DFT (LDA) run on Ti2TaAl3 (Cmmm) finished: calculated band-gap energy = 0.00 eV
mBEEF run on Cd2Fe3Si (R-3m) finished: calculated band-gap energy = 0.00 eV
HSE03 run on V3B4 (Immm), lattice parameters set to Ti3B4 values finished: calculated band-gap energy = 0.00 eV
HSE03 run on K2PdH6 (Fm-3m) finished: calculated band-gap energy = 4.17 eV
hybrid DFT (HSE06) run on CdZn3S4 (R3m) finished: calculated band-gap energy = 2.68 eV [experiment: Cd0.25Zn0.75S (alloy, P63mc): band gap 3.2 eV (film, optical absorption)]
hybrid DFT (HSE06) run on Hf2CuGa (Fm-3m) finished: calculated band-gap energy = 0.00 eV
hybrid DFT (HSE06) run on CdMgSSe (R3m), biaxial ε∥ = +0.75%, (0001) plane finished: calculated band-gap energy = 2.19 eV
BEEF-vdW run on Sn2TaSe4Te2 (C2/m) finished: calculated band-gap energy = 0.00 eV
vdW-DF3-opt1 run on Zr8TaW (P-1) finished: calculated band-gap energy = 0.00 eV
GW (G0W0 from r²SCAN) run on MgZn2O3 (I4/mmm) finished: calculated band-gap energy = 3.57 eV [experiment: MgZn2O3 (alloy, P63mc): band gap 3.99 eV (film, optical transmission)]
DFT (r2SCAN) run on Sc3InN4 (Pmmm), +1.2% biaxial strain in the (010) plane finished: calculated band-gap energy = 1.08 eV
hybrid DFT (HSE06) run on Au3Al2RhS6 (C2/m) finished: calculated band-gap energy = 2.42 eV